Simulation summary

zinc-blende InN, at 2.5 GPa / r2SCANh / calculated smallest direct gap 0.538 eV; vs expt.: InN (zincblende, F-43m) at ambient pressure: band gap = 0.61 eV (direct)
C₅P₄ (No. 161), at 1 GPa / B3LYP / calculated smallest direct gap 3.685 eV
CdAs₂O₆ (No. 162) / GW (G₀W₀@r2SCAN) / calculated smallest direct gap 5.088 eV
Rb₂Mg₂SbBi (No. 99) / PBEsol / calculated smallest direct gap 0.798 eV
PbO (No. 62), (100) in-plane biaxial strain of -3%, no out-of-plane cell relaxation / LAK / calculated smallest direct gap 2.283 eV; vs expt.: unstrained PbO (P4/nmm): smallest direct gap = 2.84 eV (300 K, optical absorption)
NaIn₃P₂Te₂ (No. 115) / HSE06 / calculated smallest direct gap 1.279 eV
Pb₃Sn₂SeTe₄ (No. 160) / r2SCAN / calculated smallest direct gap 0.436 eV
BaCdB₂O₅ (No. 5), in the unit cell of BaMgB₂O₅ / HSE06 / calculated smallest direct gap 5.007 eV
PbLaLiSeTe₂ (No. 63) / HSE06 / calculated smallest direct gap 2.207 eV
Li₂HgSiSe₂Te₂ (No. 42), shear strain of +2.4% between the [010] and [100] directions / HSE06 / calculated smallest direct gap 1.359 eV / energy relative to the unstrained cell 0.466 meV/atom / shear stress 0.229 GPa
Ca₃WO₆ (No. 12), uniaxial [100] strain of +3%, laterally clamped / N12-SX / calculated smallest direct gap 4.736 eV
Nb₂S₅ (No. 43) / sX-LDA / calculated smallest direct gap 1.159 eV